Calculated properties

| Crystal | Symmetry | Functional | Shear modulus [GPa] | Young's modulus [GPa] | Poisson ratio | Density [g/cm³] | Hydrostatic bulk modulus [GPa] | Universal anisotropy index | expt. |
|---|---|---|---|---|---|---|---|---|---|
| Sr3MnHf2O9 | No. 164 | r²SCAN+U | 110 | 274 | 0.24 | 7.06 | 177 | 0.18 | - |
| CuFeTeO6 | No. 102 | r²SCAN+U | 98.1 | 252 | 0.29 | 6.01 | 194 | 1.2 | - |
| Ti6C3O2 | No. 12 | r2SCAN meta-GGA | 136 | 337 | 0.24 | 4.98 | 212 | 0.02 | - |
| Sr2LaMg9 | No. 166 | r2SCAN meta-GGA | 17.8 | 45.3 | 0.27 | 2.56 | 32.5 | 0.21 | - |
| Sc8As3P3S | No. 166 | r2SCAN meta-GGA | 63.1 | 154 | 0.22 | 3.88 | 91.7 | 0.42 | - |
| CuCoP2O7 | No. 1 | r²SCAN+U | 36.7 | 97.8 | 0.33 | 4.08 | 63.7 | 6.9 | - |
| Nd2As4O9 | No. 2 | r2SCAN meta-GGA | 25.6 | 61.9 | 0.21 | 5.10 | 27.7 | 2.5 | - |
| Bi2Se3 | No. 11 | r²SCAN+rVV10 | 16.4 | 40.9 | 0.25 | 7.12 | 24.4 | 1.2 | Bi2Se3 (R-3m): Young's modulus 58.6 GPa (thin film on sapphire, approximate value), bulk modulus 32.9 GPa (powder, equation-of-state fit); Bi2Se3 (hexagonal, R-3m): density 7.5 g/cm³ (298 K) |